| Crystal | Space group | Case | Theory | Remark | Result | experiment |
|---|---|---|---|---|---|---|
| Y₃MoO₆ (yttrium molybdenum oxide) | R3̄ | vanadium-for-Mo substitution (site 2 of 2), on 1 of 4 sublattice sites | r2SCAN+D3(BJ)-ATM | - | total spin moment m_s of the cell 11 μB; largest local magnetic moment (spin contribution) 1.981 μB | - |
| Ti₂Ni₉Sb (titanium nickel antimonide) | P4/mmm | Pb-for-Sb substitution, on 1 of 4 sublattice sites | r²SCAN | - | DOS near E_F (about ±0.4 eV) 0.454 states/eV per atom | - |
| CsLiTeBr5Cl | P1 | - | GGA-PBEsol | - | mean Br–neighbor distance (2 nearest neighbors) 2.713 Å | - |
| LaIrGe | P63/mmc | (11-20) surface, 8.5 Å film | mBEEF | - | work function φ 3.86 eV | - |
| Ba₂AgAuSb₂ (barium silver gold antimonide) | P6̄m2 | Sn-for-Sb substitution (next to 3 Ag), on 1 of 8 sublattice sites | GGA-PBEsol | - | DOS near E_F (about ±0.4 eV) 0.260 states/eV per atom | - |
| GaB₅P₆ | P1 | Si-for-B substitution (site 3 of 5), on 1 of 10 sublattice sites | r²SCAN | - | substitution energy 1.73 eV | - |
| Sn2Pt2S7Te | Cm | neutral Te-on-Sn antisite (next to 5 S and 1 Te), 24-atom cell, from the pure elements | r²SCAN | - | energy of formation 2.02 eV | - |
| stannite Cu₂HgSnS₄ | - | Ge-for-Cu substitution, on 1 of 8 sublattice sites | GGA-PBEsol | - | substitution energy 1.70 eV | - |
| Cd₉SnSe₈ (cadmium tin selenide) | R3m | distant dopant pair | HSE | - | computed maximum gap around the Fermi energy 0.362 eV; computed HOMO-LUMO gap 0.362 eV; total spin moment m_s of the cell 4 μB; largest local magnetic moment (spin contribution) 0.467 μB | - |
| ScPtPdIn | F-43m | (110) surface, 9.2 Å film | TM | - | work function φ 4.11 eV | - |
| Cu2Te | C2/m | - | rVV10 | - | DOS near E_F (about ±0.4 eV) 0.267 states/eV per atom | - |
| Ca₈Y₁₅PbO₃₂ (calcium yttrium lead oxide) | R3̄m | - | r2SCAN+rVV10 | - | largest local magnetic moment (spin contribution) 0.201 μB | - |
| MgAg₂GeS₄ | I4̄ | (100) face, 14.1 Å thick | HSE | - | nearest-neighbor distance averaged over all atoms 2.306 Å; separation of the film's two opposite outermost atomic planes 14.63 Å; separation of the closest pair of atoms 2.143 Å | - |
| Mg4ScZn5 | P4/mmm | - | MACE-MPA-0 (machine-learned potential) | - | bulk modulus K 46 GPa | - |
| double perovskite Sr₂LuBiO₆ | - | Y-for-Lu substitution, on 1 of 4 sublattice sites | LDA | doubtful: it includes the strain energy of another functional's geometry | substitution energy -0.03 eV | - |
| ordered W₀.₅Mo₀.₅SeTe | Cm | freestanding sheet, number of layers: 3 | HSE06+D3 | doubtful | valence band maximum below the vacuum level 5.16 eV | - |
| LaLuW₂O₈ (lanthanum lutetium tungsten oxide) | C2 | - | WC | - | computed VBM–CBM gap 0.00 eV | - |
| V₄GaC₂ (vanadium gallium carbide) | Cmcm | Cd-for-Ga substitution, on 1 of 6 sublattice sites | LDA | doubtful: it includes the strain energy of another functional's geometry | substitution energy 1.93 eV | - |
| HfNi₂Si₂ (hafnium nickel silicide) | I4/mmm | Cu-for-Si substitution, on 1 of 10 sublattice sites | HSE | - | DOS near E_F (about ±0.4 eV) 0.404 states/eV per atom | - |
| L21 FeCo₂Ga | - | (110) face, 4.0 Å thick | HSE | - | computed VBM–CBM gap 0.00 eV | bulk FeCo2Ga (Fm-3m): band gap = 0 eV (metallic, no gap) |
| Bi2SSe2 | - | neutral Se vacancy (6-fold site) in a sheet, 35-atom cell | GGA-PBEsol | doubtful | electron affinity 4.87 eV | - |
| Y-Cu-Au compound Y₃Cu₂Au | P4/mmm | - | r²SCAN | - | bulk modulus K 80 GPa | - |
| ordered Mg₀.₂Hg₀.₈Te | Cm | Bi-for-Te substitution (site 5 of 5), on 1 of 15 sublattice sites | GGA-PBEsol | - | substitution energy 1.35 eV | - |
| Au-Ag-In compound AuAg₄In | C2/m | (100) face, 4.3 Å thick | HSE | doubtful: the k-mesh, or the interpolation on it, may be too coarse | work function φ 4.00 eV | - |